Simulation summary

PBEsol+DMFT at 600 K with a fixed double counting gives orthorhombic Fe₃CoB₂ in Fmm2 (double counting: fixed, kelvin: 600) a magnetic-ion contribution to the states at the poorer edge of the DMFT gap (0 if there is no gap or a wide band sets it) of 0.0 %.
r2SCAN meta-GGA predicts that rhombohedral Be₆CN₃ in R-3m has a ρ of 2.58 g/cm3, an energy relative to the most stable decomposition products of 199 meV per atom, a cohesive energy of the solid of 5.26 eV per atom and a total DOS at the Fermi energy of 0.19 per eV per atom.
r²SCAN+rVV10 gives Cs2CuAuBr6 in P42/mnm a ρ of 5.31 g/cm3, an energy relative to the most stable decomposition products of -5 meV per atom and a cohesive energy of the solid of 2.92 eV per atom.
r²SCAN+rVV10 gives orthorhombic RbPbI₃ in Cmcm an E_form of -1.15 eV per atom.
r2SCAN meta-GGA predicts that tetragonal ordered Sr₀.₅Ca₀.₅HfO₃ in I-42m has a magnetic moment per atom of 0.00 μ_B/atom.
r²SCANh predicts that tetragonal ZnGaBS₄ in I-4 has a cell volume per atom of 17.9 Å³/atom.
r²SCAN+rVV10 gives monoclinic Na₃ScBr₆ in P2₁/c a cell volume per atom of 27.1 Å³/atom. In experiments on Na3ScBr6 (P-31c), the volume is 29.78 Å³/atom (diffraction).
r²SCAN+U gives La2MnRuO6 in R-3 a maximum on-site magnetic moment of 4.04 μ_B, a saturation magnetization of 0.28 T and a FM stabilisation energy against the most favourable competing order of -83 meV per magnetic atom.
DFT (PBE) predicts that Cr3Ru3SiP2 in P-62m has a ρ of 7.58 g/cm3, a cohesive energy of the solid of 5.33 eV per atom and a total DOS at the Fermi energy of 0.57 per eV per atom.
r2SCAN meta-GGA gives cubic Ru₂FeSi in Fm-3m a magnetic moment per atom of 1.02 μ_B/atom.
HSE06 hybrid DFT gives cubic perovskite RbVF₃ a cell volume per atom of 14.8 Å³/atom. When RbVF3 (Pm-3m) is measured, the volume is 14.63 Å³/atom (diffraction).
r2SCAN meta-GGA predicts that clinocervantite (SbO₂) has a ρ of 6.61 g/cm3, an energy relative to the most stable decomposition products of -85 meV per atom and a cohesive energy of the solid of 4.24 eV per atom. When SbO2 (cervantite, Pna21) is measured, the density is 6.64 g/cm³ (synthetic). When SbO2 (phase not stated) is measured, the cohesive energy is 4.1853 eV per atom (0 K).
DFT (PBE) predicts that tetragonal CeTi₂Si₂C in P4/mmm has a ρ of 5.14 g/cm3, an energy relative to the most stable decomposition products of 10 meV per atom, a cohesive energy of the solid of 6.08 eV per atom and a total DOS at the Fermi energy of 0.88 per eV per atom.
DFT (PBE) gives tetragonal KHfH₅ in P4/n a magnetic moment per atom of 0.00 μ_B/atom.
r2SCAN meta-GGA gives AuTl in P6/mmm an E_form of 0.05 eV per atom.
HSE06 hybrid DFT predicts that monoclinic LiAg(OH)₂ in C2/m has an E_form of -1.02 eV per atom.
DFT (PBE) gives cubic BeB₃ in P-43m (spin-restricted) a cell volume per atom of 6.7 Å³/atom.
r²SCAN+rVV10 predicts that Ti2O3F2 in Cmmm has a cell volume per atom of 12.6 Å³/atom.
DFT (PBEsol) predicts that L12-ordered NiPt₃ (remark: the magnetic order is undecided) has a magnetic moment per atom of 0.25 μ_B/atom.
an independent-particle absorption spectrum (r²SCAN, shifted to HSE06's gap) predicts that Cs3TlMo2O8 in P-3m1 (gap: HSE06, wavelength: 589, thickness: 500) has a computed absorption onset offset E_onset − E_g of 0.08 eV, a spread of the absorption onset energy E_onset between polarisations of 0.02 eV, an α at λ = 589 nm of 0.00 per μm, a photovoltaic efficiency limit for an absorber thickness of 500 nm of 0.0 %, a real refractive index (589 nm) of 1.86 and a 589 nm birefringence of 0.025.
r²SCAN+rVV10 gives MnP-type NiSi in Pnma a magnetic moment per atom of 0.00 μ_B/atom.
r²SCAN+D4 predicts that bismuthinite (Bi2S3) in Pnma has a ρ of 6.75 g/cm3 and an energy relative to the most stable decomposition products of -83 meV per atom. Measurements on Bi2S3 (Pnma) find a density of 6.81 g/cm³ (orthorhombic).
r2SCAN meta-GGA predicts that monoclinic Na₂C₂O₄(CO₃) in P2₁/m has an E_form of -1.58 eV per atom.
r2SCAN meta-GGA gives hexagonal TiAuGa in P6₃/mmc a cell volume per atom of 16.4 Å³/atom.
r2SCAN meta-GGA gives Sm2Pt2Hg in P4/mbm (remark: 4f moments left out) a magnetic moment per atom of 0.00 μ_B/atom.
r2SCAN meta-GGA predicts that hexagonal SrPaTaO₆ in P-6c2 has a cell volume per atom of 16.0 Å³/atom.
r2SCAN meta-GGA gives hexagonal LiCr₂Be₃ in P6₃/mmc a rigidity modulus of 68 GPa and a Young's modulus E of 161 GPa.
r2SCAN meta-GGA predicts that rhombohedral UB in R-3m has a rigidity modulus of 51.5 GPa and a Young's modulus E of 129 GPa.
r²SCAN+rVV10 gives trigonal Sr₃C₆Se₂I₂ in P-3m1 a magnetic moment per atom of 0.00 μ_B/atom.
HSE06 hybrid DFT predicts that orthorhombic Ba₃BiO₃Br₃ in Pnma has a computed energy band gap of 4.98 eV.
a test of r²SCAN's magnetic order (no splitting calculated) predicts that cubic NiSeS in P2₁3 has an average altermagnetic splitting ⟨ΔE⟩ from HSE06 of 0.000 eV.
r²SCAN+D4 gives triclinic (C₂H₆SBr)₂(TeBr₆) in P-1 a magnetic moment per atom of 0.00 μ_B/atom.